compound; space group; system; theory; remark; result; observed
trigonal InGaAlP3; P3m1; Cd dopant on an In site (CdIn), site fraction 1/4; PBE0; -; theoretical gap between filled and empty levels 0.000 eV; -
tetragonal BaCaCu4O4; I-4m2; -; DFT-PBE; doubtful: the cell and its end members may not have kept one structure; energy of mixing from CaCu2O2 and BaCu2O2 in the I41/amd structure 23.66 meV/atom; -
tetragonal LaAlGe; I4_1md; -; DFT (LDA); -; energy of formation -0.75 eV per atom; -
Sn4S5Se3; -; sheet; DFT-PBE; -; "lattice constant a 3.760 Å; lattice constant b 13.00 Å; mean distance to the nearest neighbour 2.629 Å; height between the outermost atoms 3.314 Å; mean distance from Se to its 3 nearest neighbours 2.718 Å"; -
zinc-blende ZnS; -; -; DFT (r2SCAN); -; volume 19.6 Å³ per atom; volume = 19.78 Å³/atom (diffraction)
Li2AgPb; F-43m; (110) surface, 9.4 Å film; DFT (LDA); -; density of states within about 0.2 eV of the Fermi level 0.389 states/eV per atom; -
rhombohedral Hf4WC5; R-3m; neutral C monovacancy (VC) (site 2 of 3), 30 atoms/cell; DFT-PBEsol; -; "mean outward shift of the defect site's first shell of neighbours 0.086 Å; largest shift of a host atom 0.086 Å"; -
hexagonal ZrWAlC; P-6m2; -; DFT (r2SCAN); -; density of states within about 0.4 eV of the Fermi level 0.487 states/eV per atom; -
monoclinic Hf5ZrN6; C2/m; neutral Zr on the Hf site (ZrHf) (site 1 of 3), 36 atoms/cell; DFT-PBE; -; density of states within about 0.4 eV of the Fermi level 0.288 states/eV per atom; -
rhombohedral ZnGePAs; R3m; -; DFT-PBE; -; density of states within about 0.4 eV of the Fermi level 0.245 states/eV per atom; -
hexagonal NaBaP; P-62m; (10-10) facet, slab thickness = 13.6 Å; DFT-PBEsol; -; ionization potential 2.42 eV; -
anatase TiO2; I41/amd; -; hybrid DFT (HSE06); -; theoretical smallest direct gap 3.910 eV; smallest direct gap = 3.5 eV (anatase)